crystal & symmetry & case & theory & remark & result & measured \\
\hline
Ca4PdAg & P4/mmm & - & r2SCAN & - & unit-cell parameter a 5.065 Å; c-axis length 7.221 Å & - \\
orthorhombic SrSnO3 & Pnma & Bi substituting for Sr, 1 in 8 & r2SCAN & - & unit-cell parameter a 5.784 Å; b lattice parameter 8.115 Å; c-axis length 5.738 Å; average nearest-neighbor distance at the 8-coordinate dopant site 2.574 Å; ΔV$_{atom}$/V$_{atom}$ 1.576 % & - \\
NaLiPo & P4/nmm & - & r2SCAN & - & unit-cell parameter a 4.641 Å; c-axis length 7.543 Å & - \\
L12 Ni$_3$Fe & Pm-3m & Mo incorporated on the Ni sublattice ($\mathrm{Mo_{Ni}}$), 1 in 24 & PBEsol & doubtful & unit-cell parameter a 3.504 Å; average nearest-neighbor distance at the 12-coordinate dopant site 2.513 Å; ΔV$_{atom}$/V$_{atom}$ 1.310 % & - \\
gamma-molybdenum monocarbide & P-6m2 & Ta incorporated on the Mo sublattice ($\mathrm{Ta_{Mo}}$), 1 in 18 & r2SCAN & - & unit-cell parameter a 2.916 Å; c-axis length 2.823 Å; average nearest-neighbor distance at the 6-coordinate dopant site 2.226 Å; ΔV$_{atom}$/V$_{atom}$ 0.605 % & - \\
TiCu$_3$ & Pm-3m & - & r2SCAN & - & unit-cell parameter a 3.741 Å; calculated density 7.565 g/cm3; avg. NN distance r$_{NN}$ 2.645 Å; average distance between Cu and its 12 nearest neighbours 2.645 Å & - \\
Co$_5$Ge$_3$ & Cmmm & - & PBEsol & - & unit-cell parameter a 6.469 Å; b lattice parameter 7.505 Å; c-axis length 3.687 Å & - \\
rock-salt CrN & Fm-3m & - & PBEsol & not the ground state & unit-cell parameter a 4.048 Å & a = 4.15 Å (B1-NaCl, bulk) \\
NaCl-type tin monoselenide & - & Te incorporated on the Sn sublattice ($\mathrm{Te_{Sn}}$), 1 in 16 & r2SCAN & - & unit-cell parameter a 6.020 Å; average nearest-neighbor distance at the 6-coordinate dopant site 3.136 Å; ΔV$_{atom}$/V$_{atom}$ -0.095 % & - \\
Pb$_3$ZnSTe$_3$ & Amm2 & - & r2SCAN & - & unit-cell parameter a 4.428 Å; b lattice parameter 11.86 Å; c-axis length 9.916 Å & - \\
MnFeIrAl & R3m & Co incorporated on the Ir sublattice ($\mathrm{Co_{Ir}}$), 1 in 8 & PBEsol & doubtful & unit-cell parameter a 4.099 Å; c-axis length 10.05 Å; average nearest-neighbor distance at the 8-coordinate dopant site 2.444 Å; ΔV$_{atom}$/V$_{atom}$ -1.286 % & - \\
KPO$_2$H$_2$ & C2/c & Ge incorporated on the P sublattice ($\mathrm{Ge_{P}}$), 1 in 4 & HSE06 & - & unit-cell parameter a 7.436 Å; b lattice parameter 7.540 Å; c-axis length 7.276 Å; average nearest-neighbor distance at the 4-coordinate dopant site 1.640 Å; ΔV$_{atom}$/V$_{atom}$ 1.913 % & - \\
Al6P5As & C222 & S substituting for As, 1 in 6 & r2SCAN & - & unit-cell parameter a 5.505 Å; b lattice parameter 16.52 Å; c-axis length 5.489 Å; average nearest-neighbor distance at the 4-coordinate dopant site 2.438 Å; ΔV$_{atom}$/V$_{atom}$ -0.583 % & - \\
Cs2ThH2S4 & P-1 & Br substituting for S (next to 2 Th), 1 in 16 & r2SCAN & - & unit-cell parameter a 4.146 Å; b lattice parameter 7.717 Å; c-axis length 9.229 Å; average nearest-neighbor distance at the 2-coordinate dopant site 3.063 Å; ΔV$_{atom}$/V$_{atom}$ 0.438 % & - \\
HfRuNiZn & Pmmm & Ti incorporated on the Hf sublattice ($\mathrm{Ti_{Hf}}$), 12.5% Ti & r2SCAN & - & unit-cell parameter a 3.360 Å; b lattice parameter 4.056 Å; c-axis length 4.145 Å; average nearest-neighbor distance at the 12-coordinate dopant site 2.695 Å; ΔV$_{atom}$/V$_{atom}$ -1.091 % & - \\
Bi$_3$Sb$_3$Se$_2$Te$_7$ & Cm & - & r2SCAN+D3(BJ) & - & unit-cell parameter a 22.23 Å; b lattice parameter 4.277 Å; c-axis length 10.67 Å & - \\
Cu$_4$Al$_3$ & R-3 & - & PBEsol & - & unit-cell parameter a 10.96 Å; c-axis length 5.074 Å & - \\
Sr$_7$In$_3$O$_2$ & P2/m & Ge incorporated on the In sublattice ($\mathrm{Ge_{In}}$) (next to 2 In and 10 Sr), 1 in 6 & r2SCAN & - & unit-cell parameter a 5.122 Å; b lattice parameter 5.227 Å; c-axis length 12.84 Å; average nearest-neighbor distance at the 12-coordinate dopant site 3.565 Å; ΔV$_{atom}$/V$_{atom}$ -1.778 % & - \\
Y$_4$Co$_4$Ga & C2/m & - & PBEsol & - & unit-cell parameter a 10.02 Å; b lattice parameter 4.012 Å; c-axis length 8.745 Å & a = 10.233, b = 4.115, c = 8.811 Å (single-crystal and powder diffraction, on the paper's own axes) \\
Mg$_3$HgTe$_4$ & P-43m & - & HSE06 & - & unit-cell parameter a 6.484 Å; calculated density 4.775 g/cm3; avg. NN distance r$_{NN}$ 2.801 Å; average distance between Te and its 4 nearest neighbours 2.808 Å & - \\
AlB2 & P6/mmm & - & r2SCAN & - & unit-cell parameter a 2.994 Å; c-axis length 3.267 Å & a = 3.003, c = 3.251 Å (hexagonal) \\
Ga$_8$Te$_3$Se$_5$ & Pm & - & r2SCAN+D3(BJ) & - & unit-cell parameter a 6.711 Å; b lattice parameter 3.884 Å; c-axis length 16.43 Å & - \\
C40 tantalum digermanide & - & Na incorporated on the Ta sublattice ($\mathrm{Na_{Ta}}$), 11.1% Na & r2SCAN & - & unit-cell parameter a 4.969 Å; c-axis length 6.831 Å; average nearest-neighbor distance at the 10-coordinate dopant site 2.833 Å; ΔV$_{atom}$/V$_{atom}$ 1.351 % & - \\
chalcopyrite ZGP & I-42d & Nb incorporated on the Ge sublattice ($\mathrm{Nb_{Ge}}$), 1 in 8 & r2SCAN & - & unit-cell parameter a 5.452 Å; c-axis length 10.84 Å; average nearest-neighbor distance at the 4-coordinate dopant site 2.414 Å; ΔV$_{atom}$/V$_{atom}$ 1.138 % & - \\